Computed values

Q: What does DFT-HSE06 give for Li2HgSnS2Te2 [Fmm2]?
A: The theoretical min. direct gap is 1.151 eV and the median energy of optical excitations is 5.409 eV.

Q: What does r2SCANh give for MgGeZnSe3 [P3m1] (at 1 GPa)?
A: The theoretical min. direct gap is 1.792 eV.

Q: What does r2SCAN0 give for Ba3MoO6 [C2/m]?
A: The theoretical min. direct gap is 4.750 eV and the median energy of optical excitations is 9.651 eV.

Q: What does DFT (LDA) give for AgH4WNTe4 [I-4]?
A: The theoretical min. direct gap is 0.829 eV.

Task: estimate the DFT-HSE06 result for CaH2 [P42/mnm].
Answer: theoretical min. direct gap 4.097 eV, median energy of optical excitations 8.102 eV and energy relative to the P63/mmc phase 47.74 meV atom⁻¹

Task: estimate the DFT-r2SCAN result for Rb2K2ZnP2 [R-3m].
Answer: theoretical min. direct gap 1.379 eV

Q: What does HSE06+D3(BJ) give for Br [C2/m] (at 6 GPa)?
A: The theoretical min. direct gap is 0.794 eV.

Q: What does SOGGA11-X give for CS2 [Pa-3] ((001) in-plane biaxial strain of -1.6%)?
A: The theoretical min. direct gap is 6.078 eV.

Task: estimate the BEEF-vdW result for ScF3 [P63/mmc] (same cell size and shape as YF3).
Answer: theoretical min. direct gap 3.859 eV

Q: What does DFT (LDA) give for C6H8N8O8 [C2/m]?
A: The theoretical min. direct gap is 1.430 eV.

Q: What does DFT-r2SCAN give for CsBrF6 [R-3m] (uniaxial strain ∥ [0001]: +3%, transverse dimensions constant)?
A: The theoretical min. direct gap is 4.186 eV.

Task: estimate the DFT-r2SCAN result for ScNbO4 [Cmmm] (uniaxial strain ∥ [100]: +1.6%, transverse dimensions constant).
Answer: theoretical min. direct gap 2.416 eV
In experiments on ScNbO4 (P2/c), the optical gap is 4.8 eV (from a fit with excitons, not a Tauc plot, at room temperature, by diffuse reflectance, on a powder).

Task: estimate the rev-vdW-DF2 result for Ba2CdS3 [Pnma] (+3.6% shear strain between [100] and [001]).
Answer: theoretical min. direct gap 1.923 eV

Q: What does M06-SX give for Ba5Bi2OSe [P4/mmm]?
A: The theoretical min. direct gap is 0.942 eV.

Q: What does MVS give for SiSe [Imma]?
A: The theoretical min. direct gap is 0.374 eV.

Q: What does PBEsol+D3(BJ) give for In4CO4 [Cmc21]?
A: The theoretical min. direct gap is 1.075 eV.

Task: estimate the DFT-HSE06 result for delafossite CuInO2 [R-3m].
Answer: theoretical min. direct gap 2.638 eV

Q: What does DFT-HSE06 give for ordered Ga0.5Al0.5N [Pmm2]?
A: The theoretical min. direct gap is 4.081 eV.

Task: estimate the HSEsol result for C10H6Se2 [P-1] ((001) in-plane biaxial strain of +1%).
Answer: theoretical min. direct gap 3.193 eV

Task: estimate the DFT-HSE06 result for CuGe2As3 [Cc] (pressure: 1.5 GPa).
Answer: theoretical min. direct gap 0.243 eV

Task: estimate the rev-vdW-DF2 result for ZrPtS3Se [Cm].
Answer: theoretical min. direct gap 0.676 eV

Q: What does CAM-B3LYP give for Cs2PdTe2 [Immm]?
A: The theoretical min. direct gap is 4.996 eV.

Q: What does GW (G0W0@r2SCAN) give for ordered HfSn0.5Ge0.5O4 [Cmmm]?
A: The theoretical min. direct gap is 4.019 eV.

Task: estimate the DFT-HSE06 result for Ba3RhC3N3 [P63/m] (-1.6% uniaxial strain along [11-20]).
Answer: theoretical min. direct gap 1.622 eV